AM05 run on La₂Ag₃Ni (Pmm2, #25) (remark: doubtful: it includes the strain energy of another functional's geometry) finished: enthalpy of formation = -0.21 eV/atom
BEEF-vdW run on Ca₃ZnO (Pm-3m, #221) finished: compression modulus = 44 GPa
HSE06+BSE run on SO₂ (Aea2, #41), under 6 GPa pressure finished: binding energy Eb of the lowest-energy direct exciton = 2.449 eV, photon energy of the first optically allowed exciton resonance = 2.230 eV
rVV10 run on Hf₂MnSe₃S₃ (Cm, #8), using the Ti₂MnSe₃S₃ cell parameters finished: average nearest-neighbor distance = 2.478 Å, avg. NN distance at the Hf site (6 neighbors) = 2.571 Å
PET-OMAD-S (machine-learned potential) run on In₂GaAlAs₄ (P3m1, #156), using the In₂GaAlP₄ cell parameters finished: G_Hill = 22.19 GPa, aggregate Young's modulus Y (VRH) = 61.84 GPa, C11 = 122.6 GPa, C12 = 90.87 GPa, C13 = 68.58 GPa, C33 = 169.1 GPa
HSE06 run on WMo₂SiN₂ (P4mm, #99) finished: average DOS within approximately ±0.2 eV of the Fermi level = 0.293 states/eV per atom
HSE06@PBE run on SnSi₂O₆ (C222, #21) finished: calculated Eg^dir = 5.209 eV
r2SCAN run on Zn₂SSe (I4₁/amd, #141) finished: crystallographic density Dx = 5.724 g/cm^3, average nearest-neighbor distance = 2.522 Å, lattice parameter a = 5.197 Å, lattice parameter c = 10.39 Å, avg. NN distance at the Zn site (6 neighbors) = 2.599 Å
PBEsol run on PdPt5B2 (Immm), on the lattice of PdNi5B2 finished: Debye temperature from elastic wave velocities = 371.7 K
r2SCAN run on LiCu₂F₄ (Fd-3m, #227) finished: average DOS within approximately ±0.4 eV of the Fermi level = 0.772 states/eV per atom, spin polarisation near the Fermi level = -99.76 %, highest spin magnetic moment among all atomic sites = 0.437 μB
r2SCAN run on BaCu2SiSe4 (I222) finished: calculated Eg^dir = 0.947 eV [experiment: BaCu2SiSe4 (P3221): band gap = 2.62 eV (powder)]
PBEsol+SOC run on Ca₄Ir₂RhPtN₄ (Fmmm, #69) finished: average DOS within approximately ±0.4 eV of the Fermi level = 0.355 states/eV per atom